Computed values

Formula	Space group	System	Theory	Remark	Result	measured
Th6MnHg2	P-62m	-	DFT (r2SCAN)	-	net magnetic moment μ 0.16 μ_B/atom	-
trigonal Mg$_{2}$CdO$_{3}$	P$\bar{3}$m1, #164	-	AMSET (on r2SCAN's bands)	-	photodiode electron mobility μ$_{n}$ 175.8 cm2/V·s; hole mobility in the photodiode 10.1 cm2/V·s	-
trigonal TlPd$_{2}$S$_{3}$	P$\bar{3}$m1, #164	-	hybrid DFT (HSE06)	-	calculated smallest valence-to-conduction band separation at the same k-point 1.10 eV	-
L12 LaPd$_{3}$	Pm$\bar{3}$m, #221	-	DFT-PBEsol	-	resistivity of a square wire of width 8 nm at room temperature 16.6 micro-ohm cm	-
chalcopyrite MgGeAs$_{2}$	-	-	hybrid DFT (HSE06)	-	HSE06 lattice thermal conductivity in the a direction at room temperature from the phonon BTE 15.05 W/m-K; κ$_{ph}$,b (300 K, HSE06 BTE) 15.05 W/m-K; κ$_{L}$,c (300 K, BTE, HSE06) 17.13 W/m-K; cutoff MFP giving half of the total lattice thermal conductivity at room temperature by the BTE with the HSE06 hybrid functional 177.8 nm; HSE06-BTE average κ$_{lat}$ at room temperature with no isotope scattering 16.11 W/m-K; proportion of heat-carrying phonon scattering due to 4-phonon interactions at room temperature (Peierls-Boltzmann equation, HSE06 hybrid functional) 10.0 %	-
triclinic Sr$_{6}$LaMn(BO$_{3}$)$_{6}$	P$\bar{1}$, #2	-	r2SCAN+U	-	atomic volume 12.7 Å³ per atom	-
rhombohedral ZnIn$_{2}$S$_{4}$	R3m, #160	-	r2SCAN+rVV10	-	atomic volume 22.7 Å³ per atom	volume = 22.90 Å³/atom (diffraction)
CdInSbTe	R3m	-	r2SCAN+rVV10	-	ρ$_{calc}$ 5.70 g/cc; signed distance to the hull of all other phases (positive above) 17 meV per atom; crystal binding energy relative to isolated atoms 2.66 eV/atom	-
BaCdPF	P4/nmm	-	a thermal average over PBEsol's bands (fitted to HSE06's)	-	electron conductivity effective mass (HSE06) 0.303 m_0	-
AlSiP	P3m1	temperature: 600, bands: hse06, carriers: electrons, doping: 19	strained cells' levels (r2SCAN, without spin-orbit coupling)	-	conduction-band deformation potential 3.5 eV	-
ScCuGa5	P4/mmm	-	DFT (r2SCAN)	-	ρ$_{calc}$ 6.51 g/cc; signed distance to the hull of all other phases (positive above) 30 meV per atom; crystal binding energy relative to isolated atoms 3.46 eV/atom; DOS(E$_{F}$) 0.35 per eV per atom	-
HgAs2O6	P-31m	-	an optimally tuned hybrid with spin-orbit coupling	-	calculated electronic band gap 3.09 eV	-
ilmenite-type MgGeO3	R-3	temperature: 300, grain: 20, mass of: Mg, mass: 6.9	Boltzmann equation in r2SCAN+rVV10, with Mg's mass set to 6.9	-	average lattice thermal conductivity at room temperature (BTE, r2SCAN) with the atomic mass of one element changed 22.28 W/m-K; lattice thermal conductivity along the most conductive direction at room temperature (BTE, r2SCAN, atomic mass of one element changed) 24.01 W/m-K; minimum over directions of the lattice thermal conductivity κ$_{l}$ at room temperature from r2SCAN Boltzmann transport with mass substitution on one element 18.81 W/m-K; r2SCAN-BTE phonon thermal conductivity anisotropy factor (highest/lowest direction) at room temperature after changing the atomic mass of one element 1.28; direction-averaged κ$_{L}$ at room temperature without isotope scattering (r2SCAN phonon BTE, modified atomic mass for one element) 22.93 W/m-K; mean phonon Γ/ω at room temperature (r2SCAN BTE, atomic mass of one species altered) 1.04 %	-
HgZnTeS	R3m	-	r2SCAN+rVV10	-	ρ$_{calc}$ 6.62 g/cc; signed distance to the hull of all other phases (positive above) 153 meV per atom; crystal binding energy relative to isolated atoms 2.42 eV/atom	-
monoclinic MgBi$_{2}$	C2/m, #12	-	r2SCAN+rVV10, with independent particles	-	extinction coefficient k of the film at 248 nm 2.54; Re(ñ) of the film at 248 nm 1.10	-
orthorhombic GaSnBi	Pnma, #62	-	r2SCAN+rVV10, from the optical spectrum	-	free-carrier plasma energy 6.19 eV	-
tetragonal ZrOS	P4/nmm, #129	-	DFT (r2SCAN)	-	LTC in the direction of easiest heat flow at room temperature from the phonon Boltzmann equation at the r2SCAN level 19.01 W/m-K	-
monoclinic La$_{3}$Cu$_{2}$Ge$_{4}$	C2/m, #12	-	phonons alone in r2SCAN, at 300 K	-	mean free path of conduction electrons at room temperature with the r2SCAN meta-GGA 4.3 nm	-
rhombohedral CaNi(CO$_{3}$)$_{2}$	R$\bar{3}$, #148	-	Boltzmann equation in r2SCAN+U	without scattering by spins	lattice thermal conductivity anisotropy κ$_{max}$/κ$_{min}$ at room temperature (r2SCAN+U, BTE) 1.21; r2SCAN+U BTE phonon thermal conductivity κ$_{ph}$ in the direction of poorest heat conduction at room temperature 6.06 W/m-K; κ$_{l}$,avg at room temperature from r²SCAN+U 6.90 W/m-K	-
scheelite-type ZrGeO$_{4}$	-	-	DFT (r2SCAN)	-	ΔH$_{f}$ -2.80 eV/atom	-
cubic HfTi$_{3}$C$_{4}$	Pm$\bar{3}$m, #221	-	DFT (r2SCAN)	-	spectral width of the hyperbolic region 0.00 eV; CIE 1976 a,b chroma 1; lightness in CIE L*a*b* colour space 74; a* 0.00; b* color value (+ yellow, − blue) 1; minimum plasma energy over polarizations 3.43 eV	-
rhombohedral Fe$_{3}$Ge$_{2}$	R$\bar{3}$m, #166	-	DFT (r2SCAN)	-	ΔH$_{f}$ -0.04 eV/atom	-
orthorhombic Ti$_{2}$NbC$_{3}$	Immm, #71	-	DFT (r2SCAN)	-	calculated electronic band gap 0.00 eV	-
rhombohedral Sc$_{5}$Hf$_{3}$N$_{8}$	R$\bar{3}$m, #166	-	DFT (r2SCAN)	-	ΔH$_{f}$ -2.15 eV/atom	-
hexagonal TiCuIn	P6$_{3}$/mmc, #194	-	DFT (r2SCAN)	-	compression modulus 112 GPa	-
FeSi-type ZrSb	-	-	DFT (r2SCAN)	-	compression modulus 110 GPa	-
(100) monoclinic Hf$_{3}$ZrN$_{2}$ surface	C2/m, #12	-	DFT (r2SCAN)	-	surface energy σ 2.31 J m⁻²	-
Ga2GeTe	I-42d	-	DFT (r2SCAN)	-	ΔH$_{f}$ -0.24 eV/atom	-
rhombohedral MgHfO$_{3}$	R3c, #161	-	DFT (r2SCAN)	-	phononic thermal conductivity κ$_{ph}$ parallel to the crystallographic a axis at room temperature from the BTE at the r2SCAN level 11.36 W/m-K; lattice thermal cond. κ$_{latt}$ ∥ b (T = 300 K, r2SCAN, Boltzmann eq.) 11.36 W/m-K; lattice thermal conductivity κ$_{L}$ in the c direction at room temperature from the phonon BTE with the r2SCAN functional 13.54 W/m-K; phonon mean free path at which the normalized cumulative κ$_{L}$ reaches 0.5 (BTE with r2SCAN, T = 300 K) 72.9 nm; Tr(κ$_{L}$)/3 of the isotopically pure material at room temperature (BTE, r2SCAN functional) 12.19 W/m-K; Γ$_{4ph}$/Γ$_{total}$ of heat-carrying phonons at room temperature (r2SCAN, BTE) 4.0 %	-
CuPt-ordered GaAlAs$_{2}$	-	-	hybrid DFT (HSE06)	-	largest eigenvalue of the κ$_{l}$ tensor at room temperature (HSE06 + BTE) 46.44 W/m-K; increase in lattice thermal conductivity on isotopic purification at room temperature (HSE06) 1.88 %	-
trigonal Y$_{2}$O$_{2}$S	-	-	Boltzmann equation in r2SCAN	-	relative coherence contribution to the lattice thermal conductivity at room temperature (BTE, r2SCAN) 0.78 %; maximum-to-minimum directional phonon thermal conductivity ratio at room temperature from the r²SCAN functional 1.4; κ$_{lat}$ along the lowest-conductivity axis (T = 300 K, r²SCAN) 12.54 W/m-K; mean relative phonon linewidth at room temperature (r2SCAN) 1.1 %; average lattice thermal conductivity at room temperature from the Boltzmann transport equation with r2SCAN 15.86 W/m-K	-
CaTa2O6	Pnma	-	DD-r2SCANH with spin-orbit coupling	-	calculated electronic band gap 5.95 eV	CaTa2O6 (phase not stated): band gap = 4.0 eV